Calculated properties

crystal & space group & system & functional & remark & magnetic moment [μ_B/atom] & experiment \\
\hline
VMoF6 & R-3 & +2.25% uniaxial strain along [11-20] & LDA+U & - & 0.62 & - \\
cubic CoMo & Pm-3m & - & HSE06 hybrid DFT & not the ground state & 1.25 & - \\
rhombohedral NaIrF6 & R-3 & uniaxially strained by -1.5% along [1-100] & HSE06 hybrid DFT & - & 0.25 & - \\
tetragonal Ni7Al & I4/mmm & (100)-plane biaxial strain: +0.75% & r2SCAN meta-GGA & - & 0.48 & - \\
Heusler Co2MnGa & Fm-3m & (111)-plane biaxial strain: +1% & r2SCAN meta-GGA & - & 1.11 & unstrained Co2MnGa (cubic Heusler, Fm-3m): saturation moment per atom = 1.01 μB \\
rhombohedral SrVF6 & R-3m & (11-20)-plane biaxial strain: +2%, cell clamped out of plane & PBEsol+U & - & 0.12 & - \\
tetragonal NiGa2S4 & I-4 & - & r2SCAN meta-GGA & - & 0.29 & - \\
tetragonal Fe2CoGe & P4/mmm & (100)-plane biaxial strain: -0.5% & r2SCAN meta-GGA & - & 1.82 & unstrained Fe2CoGe (F-43m): saturation moment per atom = 1.35 μB (polycrystal, 5 K, SQUID magnetometry at 5 T) \\